First-principles data

Mg5S3Se2 in No. 160
functional: optB88-vdW
harmonic mean of the directional hole effective masses: 0.784 m_0

Ga3N2Sb in No. 156
functional: rev-vdW-DF2
cell volume per atom: 16.6 Å^3/atom

β-Fe2PO5, -0.8% uniaxial strain along [001]
functional: r2SCAN meta-GGA
electronic density of states near the Fermi level (within about 0.4 eV): 0.147 states/eV per atom
largest single-site spin moment (m_max): 3.900 μB
total energy per atom referenced to zero strain: 0.445 meV/atom
σ_uniaxial (tensile > 0): -1.271 GPa
observed: unstrained Fe2PO5 (Pnma): ordered moment 4.22 μB (for Fe, the larger of two iron sites, at 12.1 K)

Ag in Fm-3m
functional: RPBE
stiffness matrix element C44: 38.04 GPa
Poisson's ratio νH in the Hill approximation: 0.367
longitudinal sound velocity vl (polycrystalline): 3.212 km/s
aggregate shear-wave velocity VS: 1.473 km/s
elastic-constant Debye temperature TD: 185.8 K
observed: C44 46.1 GPa (single crystal), Poisson's ratio 0.37 (polycrystal, 295 K), longitudinal speed of sound 3.65 km/s (isotropic), transverse speed of sound 1.61 km/s (polycrystal, 295 K), Debye temperature 227.3 K (compiled low-temperature limit)

Mn in No. 229
functional: MACE-MPA-0 (machine-learned potential)
remark: not the ground state
compression modulus: 115 GPa
observed: Mn (I-43m): bulk modulus 131 GPa (powder, X-ray diffraction in a diamond anvil cell to 42 GPa)

cubic BaSnO3 in Pm-3m
functional: AM05
calculated Eg: 0.21 eV
observed: band gap 3.1 eV (perovskite)

PtPdS4 (platinum palladium sulfide), atomically thin sheet, -3% biaxial strain in its plane
functional: DFT (PBEsol)
electron effective mass m*: 0.49 m_0

Sc2In2AlN5 in R3m
functional: LAK
calculated Eg: 1.68 eV

CaF2 in Pnma, -1% uniaxial strain along [010]
functional: PBEsol+D3(BJ)
electron effective mass m*: 0.54 m_0

Cu2Sb-type Mn2Sb, +1.5% uniaxial strain along [001]
functional: DFT (PBEsol)
electronic density of states near the Fermi level (within about 0.4 eV): 0.879 states/eV per atom
largest single-site spin moment (m_max): 3.252 μB
observed: unstrained Mn2Sb (Cu2Sb type, P4/nmm): ordered moment 2.13 μB (for Mn, site M(I))

TiSSe in No. 160
functional: rev-vdW-DF2
cell volume per atom: 20.9 Å^3/atom

TiW2 in Cmmm, -1.5% biaxial strain in the (001) plane
functional: DFT (PBE)
cell volume per atom: 15.9 Å^3/atom

InGaSb2 in Pmmn
functional: DFT (PBEsol)
ΔEf: 0.12 eV/atom

MgCd4O5 (magnesium cadmium oxide) in No. 160
functional: SevenNet-l3i5+D3(BJ) (machine-learned potential)
cell volume per atom: 15.8 Å^3/atom

FeNi2 intermetallic in No. 139
functional: DFT (PBEsol)
electronic density of states near the Fermi level (within about 0.2 eV): 0.846 states/eV per atom
average vF: 3.562 10⁵ m/s
spin polarisation near the Fermi level: -57.52 %
largest single-site spin moment (m_max): 2.660 μB

V2Se5 (vanadium selenide) in No. 139
functional: LAK
remark: doubtful: it includes the strain energy of another functional's geometry
ΔEf: -0.13 eV/atom

AlBP2 in R3m
functional: DFT (PBEsol)
remark: without LO-TO splitting
top zone-centre optical mode: 706 cm^-1

SrAl4O7 in C2/c
functional: DFT (PBEsol)
lattice constant a: 13.09 angstrom
lattice constant b: 9.050 angstrom
lattice parameter c: 5.549 angstrom
calculated density: 3.241 g/cm^3
mean nearest-neighbour distance: 1.814 angstrom
lattice angle β of the conventional cell: 106.6 deg
observed: a = 13.039, b = 9.011, c = 5.536 Å (crystal structure refinement, on the paper's own axes); SrAl4O7 (β, orthorhombic, Cmme): density 4.84 g/cm³ (single crystal, X-ray density, phase prepared at high pressure)

Zr5S8Se2 in No. 164
functional: PBE+D3(BJ)
calculated Eg: 0.31 eV

PtCo2NiSi4 (platinum cobalt nickel silicide) in No. 6
functional: DFT (PBEsol)
cell volume per atom: 12.4 Å^3/atom

MnFeCo3Ni3 intermetallic in No. 115, +1.2% biaxial strain in the (001) plane
functional: PET-OMat-S (machine-learned potential)
total energy per atom referenced to zero strain: 1.478 meV/atom
average in-plane stress (tensile positive): 1.747 GPa

LaZrBr2 in R3m, -1% biaxial strain in the (0001) plane
functional: DFT-LDA
remark: doubtful: the average over energy may be far from the value at the Fermi level itself, and can even change the other way
electronic density of states near the Fermi level (within about 0.2 eV): 1.087 states/eV per atom

NbMn2Al intermetallic in No. 225
functional: r2SCAN meta-GGA
electronic density of states near the Fermi level (within about 0.2 eV): 0.565 states/eV per atom
average vF: 3.322 10⁵ m/s
spin polarisation near the Fermi level: 27.79 %
largest single-site spin moment (m_max): 2.751 μB

V2Rh2Pd intermetallic in No. 63
functional: DFT (PBE)
calculated Eg sampled on the k-grid (possibly larger than the full-zone gap, set to 0 when less than 0.1 eV): 0.00 eV

NaAu2 in Fd-3m, at 2.5 GPa
functional: PW91
electronic density of states near the Fermi level (within about 0.2 eV): 0.232 states/eV per atom
isotropic shear modulus μ (Hill approximation): 36.47 GPa
VRH-averaged elastic modulus E: 97.10 GPa
stiffness matrix element C11: 130.8 GPa
stiffness matrix element C12: 78.56 GPa
stiffness matrix element C44: 45.59 GPa

Co7Pd3 intermetallic in No. 156
functional: r2SCAN meta-GGA
total magnetic moment per atom: 1.41 μ_B/atom

CsFeBr4 in P4/mmm, on the lattice of RbFeBr4
functional: r2SCAN meta-GGA
total magnetic moment per atom: 0.00 μ_B/atom

HfGeO4 in No. 65
functional: DFT-LDA
static dielectric constant κ: 19.3

MgZnO2 in Pmn21, +1% biaxial strain in the (001) plane, other dimensions held
functional: PBE+D3(BJ)
total energy per atom referenced to zero strain: 2.134 meV/atom
average in-plane stress (tensile positive): 2.611 GPa

SnCdSeTe in No. 8, on the lattice of SnGeSeTe
functional: DFT-LDA
electronic density of states near the Fermi level (within about 0.2 eV): 0.167 states/eV per atom

Ge3Si in No. 156
functional: r2SCAN+SOC
remark: doubtful: it includes the strain energy of another functional's geometry
ΔEf: 0.04 eV/atom

ZrMo2 Laves phase, -0.8% biaxial strain in the (001) plane
functional: r2SCAN meta-GGA
remark: without LO-TO splitting
top zone-centre optical mode: 327 cm^-1